Calculated properties

Cu2GaAlSe4 (I-4, No. 82) was studied in r2SCAN meta-GGA, where its volume equals 21.7 Å3/atom.
Within r2SCAN+rVV10, Cs2GeO2Se (P-1, No. 2) is found to have a volume of 26.8 Å3/atom.
Hf2BN (Cmcm, No. 63) was studied in r2SCAN meta-GGA, where its volume equals 12.3 Å3/atom.
Within r2SCAN meta-GGA, Er2AlSi3 (Pnma, No. 62) is found to have a volume of 19.5 Å3/atom.
Experimentally, Cr2O3 (R-3c) has a volume of 9.66 Å³/atom (diffraction). Cr2O3 (R-3c, No. 167) was studied in r2SCAN meta-GGA, where its volume equals 9.6 Å3/atom.
Mn3Fe3Ga2 (P-4m2, No. 115) was studied in r2SCAN meta-GGA, where its volume equals 13.1 Å3/atom.
Ti6ZnIn (P-6m2, No. 187) was studied in r2SCAN meta-GGA, where its volume equals 17.3 Å3/atom.
Experimentally, C (P63/mmc) has a volume of 8.82 Å³/atom (diffraction). hexagonal graphite (C) was studied in r2SCAN+rVV10, where its volume equals 8.7 Å3/atom.
CaCu6Ge2 (P4/mmm, No. 123) was studied in r2SCAN meta-GGA, where its volume equals 14.7 Å3/atom.
CdGa2O4 (Pnma, No. 62) was studied in r2SCAN meta-GGA, where its volume equals 10.2 Å3/atom.
HgNi2S3 (P-3m1) was studied in r2SCAN meta-GGA, where its volume equals 16.9 Å3/atom.
L12 ScAl3 (Pm-3m, No. 221) was studied in r2SCAN meta-GGA, where its volume equals 17.1 Å3/atom.
AgHf2(PO4)3 (R-3c, No. 167) was studied in r2SCAN meta-GGA, where its volume equals 14.2 Å3/atom.
Within r2SCAN meta-GGA, TaNbC2 (R-3m) is found to have a volume of 11.2 Å3/atom.
Within r2SCAN meta-GGA, Fe12GaSi3 (R-3m, No. 166) is found to have a volume of 11.4 Å3/atom.
TcFeAl (I4mm, No. 107) was studied in r2SCAN meta-GGA, where its volume equals 13.1 Å3/atom.
Within r2SCAN meta-GGA, Sc3MgIn2 (C2/m, No. 12) is found to have a volume of 22.4 Å3/atom.
Ti4N3 (R-3m) was studied in r2SCAN meta-GGA, where its volume equals 10.7 Å3/atom.
Within r2SCAN meta-GGA, AlSiP (P3m1) (no spin) is found to have a volume of 20.5 Å3/atom.
Y3HgTe2 (P-3m1, No. 164) was studied in r2SCAN+rVV10, where its volume equals 28.7 Å3/atom.
Within r2SCAN meta-GGA, La2(CN2)3 (C2/m, No. 12) is found to have a volume of 15.0 Å3/atom.
TiSi2O6 (C2/c, No. 15) was studied in r2SCAN meta-GGA, where its volume equals 11.6 Å3/atom.
PrPd2Si2 (I4/mmm, No. 139) was studied in r2SCAN meta-GGA, where its volume equals 17.9 Å3/atom.
Within r2SCAN meta-GGA, Zn3Al2S6 (C2, No. 5) is found to have a volume of 20.3 Å3/atom.
Mg3Sn2O7 (Cmc21) was studied in r2SCAN meta-GGA, where its volume equals 11.0 Å3/atom.
NbFeSb (F-43m) was studied in r2SCAN meta-GGA, where its volume equals 17.3 Å3/atom.
In the lab, InSb (F-43m) shows a volume of 33.98 Å³/atom (diffraction). Within r2SCAN meta-GGA, wurtzite InSb (P6_3mc, No. 186) is found to have a volume of 35.2 Å3/atom.
Er2Ni2Al (Immm, No. 71) was studied in r2SCAN meta-GGA, where its volume equals 18.0 Å3/atom.
BaMg2O3 (P-3m1, No. 164) was studied in r2SCAN meta-GGA, where its volume equals 12.7 Å3/atom.
Ca2CuAl4Ge2 (I4/mmm, No. 139) was studied in r2SCAN meta-GGA, where its volume equals 19.4 Å3/atom.
Experiment gives Li2PtAl (F-43m) a volume of 13.47 Å³/atom (diffraction). Within r2SCAN meta-GGA, Li2PtAl (F-43m) is found to have a volume of 13.6 Å3/atom.
InHf3N2 (P6_3/mmc, No. 194) was studied in r2SCAN meta-GGA, where its volume equals 14.9 Å3/atom.